[DFT (r2SCAN)] VNbO4 (Cmm2): volume = 11 Å³ per atom
[hybrid DFT (HSE06)] Rb2LiSb (F-43m): volume = 34 Å³ per atom
[DFT (r2SCAN)] ZnIn2Se4 (P-42m), -1% biaxial strain in the (001) plane: volume = 27 Å³ per atom [experimental value: unstrained ZnIn2Se4 (I-4): volume = 26.60 Å³/atom (diffraction)]
[PBEsol+D3(BJ)] CdZnSnSe4 (I-4): volume = 25 Å³ per atom
[hybrid DFT (HSE06)] As4O7 (P-1): volume = 14 Å³ per atom
[hybrid DFT (HSE06)] LaTi2CoIr (Cmcm): volume = 19 Å³ per atom
[r2SCAN+rVV10] BaGa2PbO6 (R-3): volume = 15 Å³ per atom
[HSE12] IrCu7 (P4/mmm): volume = 12 Å³ per atom
[DFT (PBEsol)] YInH6 (R-3m): volume = 9 Å³ per atom
[DFT (PBEsol)] Cs3RbAu2P2 (Pm), (001) plane strained biaxially by +1.5%: volume = 33 Å³ per atom
[PET-OMAD-S (machine-learned potential)] Pt3Au2 (P-3m1), (11-20) plane strained biaxially by +3%: volume = 16 Å³ per atom
[DFT (LDA)] SrCdO2 (Pnma): volume = 14 Å³ per atom
[DFT (r2SCAN)] ScTi3 (Cmcm): volume = 19 Å³ per atom
[r2SCAN+D3(BJ)-ATM] lithium orthoniobate (I4/mmm), (110) plane strained biaxially by +1.5%: volume = 9 Å³ per atom [experimental value: unstrained Li3NbO4 (C2/m): volume = 9.48 Å³/atom (300 K, diffraction)]
[MACE-MPA-0 (machine-learned potential)] La2NiZn (R3m) (remark: doubtful: it relaxed to a cell whose proportions differ from the given one's by over 8%): volume = 24 Å³ per atom
[rev-vdW-DF2] Ti4RhAg (P4/mmm): volume = 16 Å³ per atom
[hybrid DFT (HSE06)] Na2LiSb (P63/mmc): volume = 26 Å³ per atom
[PET-MAD-S 1.6 (machine-learned potential)] HfZr3O8 (C222): volume = 14 Å³ per atom
[MS-PBEl] Ga3AlSbP3 (Pm): volume = 23 Å³ per atom
[DFT (r2SCAN)] Ga2AlN3 (I-4m2), uniaxial strain ε = +0.8% along [110]: volume = 11 Å³ per atom
[rVV10] silicon phosphide (Cm): volume = 21 Å³ per atom [experimental value: SiP (Cmc21): volume = 20.64 Å³/atom (293 K, diffraction)]
[DFT (PBEsol)] Cd6HgS6Se (R3m): volume = 25 Å³ per atom
[DFT (r2SCAN)] Cu2AlGaTe4 (I-4): volume = 27 Å³ per atom
[MACE-MPA-0 (machine-learned potential)] H4SnNCl3 (R3): volume = 20 Å³ per atom